Simulation summary

Task: estimate the DFT (r2SCAN) result for InYBa$_2$Te$_5$ (Cmc2$_1$, orthorhombic).
Answer: volume 37.2 Å³/atom
As measured, it has a volume of 35.49 Å³/atom (153 K, diffraction).

Q: What does r2SCAN+rVV10 give for CdGa4Bi4S (R3m)?
A: The volume is 30.3 Å³/atom.

Q: What does DFT (r2SCAN) give for Zr$_8$C$_2$N$_3$ (C2/m, monoclinic)?
A: The volume is 15.3 Å³/atom.

Q: What does DFT (r2SCAN) give for CoFeB$_3$ (Cmcm, orthorhombic)?
A: The volume is 7.7 Å³/atom.

Task: estimate the r2SCAN+rVV10 result for LiSi$_2$N$_3$ (Cmc2$_1$, orthorhombic).
Answer: volume 9.6 Å³/atom

Q: What does hybrid DFT (HSE06) give for Zn$_2$GeTe$_4$ (I$\bar{4}$2m, tetragonal)?
A: The volume is 31.4 Å³/atom.

Task: estimate the rev-vdW-DF2 result for tetradymite-type Bi$_2$Te$_2$Se (R$\bar{3}$m, rhombohedral).
Answer: volume 32.9 Å³/atom

Q: What does r2SCAN+rVV10 give for Ga$_2$Sb$_2$C$_4$N$_2$H$_{16}$Se$_7$ (C2/c, monoclinic)?
A: The volume is 14.7 Å³/atom.

Task: estimate the r2SCAN+rVV10 result for Sr$_5$Si$_7$ (Cmcm, orthorhombic) (nonmagnetic calculation).
Answer: volume 24.9 Å³/atom

Task: estimate the r2SCAN+rVV10 result for arsenic(V) sulfide (Fdd2, orthorhombic).
Answer: volume 27.5 Å³/atom

Task: estimate the DFT (r2SCAN) result for IrMgSr$_2$O$_6$ (I4/m, tetragonal).
Answer: volume 12.2 Å³/atom

Q: What does DFT (r2SCAN) give for OsNb$_2$B$_2$ (P4/mnc, tetragonal)?
A: The volume is 11.9 Å³/atom.